DFT results

compound; space group; case; theory; remark; result; observed
Ta2NbW3Mo6; Immm; -; hybrid DFT (HSE06); -; calculated E_g 0.0 eV; -
orthorhombic inverse perovskite Sr3SiO; -; -; HSE12s; -; calculated direct band gap 0.694 eV; band gap = 0.84 eV (powder, diffuse reflectance)
Hf2Ti6C5; Cm; -; r2SCAN+SOC; -; electronic DOS in a window of about ±0.4 eV centered on the Fermi energy 0.459 states/eV per atom; -
Pt2AuAg3; P-3m1, trigonal; -; EAM (force field); without LO-TO splitting; highest optical phonon frequency at Γ 206 cm^-1; -
Rb2KOCl; Cmcm, orthorhombic; -; DFT-PBEsol; -; electron band mass 0.38 m_0; -
Ti8Ni2CuAg; I4/mmm, tetragonal; -; DFT (r2SCAN); -; formation energy from the elements -0.2 eV atom⁻¹; -
BaLaBi; I4/mmm, tetragonal; (100) surface plane, 9.9 Å thick film; hybrid DFT (HSE06); -; calculated E_g 0.0 eV; -
AuAg2In; I4/mmm; (100) surface, 6.1 Å film; r2SCAN+SOC; doubtful; E_vac − E_F 4.4 eV; -
BaAs3; P2_1/c, monoclinic; (010) surface plane, 3.9 Å thick film; MACE-MPA-0 (machine-learned potential); -; E_surf 0.4 J m⁻²; -
Ba2IrO4; I4/mmm, tetragonal; -; DFT (r2SCAN); -; "unit-cell edge length a 4.011 Å; unit cell dimension c 13.35 Å; density ρ 8.208 g/cm3; average nearest-neighbor distance ⟨d_NN⟩ 2.213 Å; shortest interatomic distance d_min 2.005 Å"; a = 4.03, c = 13.333 Å (K2NiF4-type layered perovskite, tetragonal)
Mn3ZnF8; C222, orthorhombic; Va_F× center (site 2 of 3), 36-atom supercell, referenced to the pure elements; DFT (r2SCAN); not the ground state; ΔE_f 5.7 eV; -
In5N2As2Sb; Cm, monoclinic; -; PET-MAD-S 1.6 (machine-learned potential); -; volume per atom 23 Å³/atom; -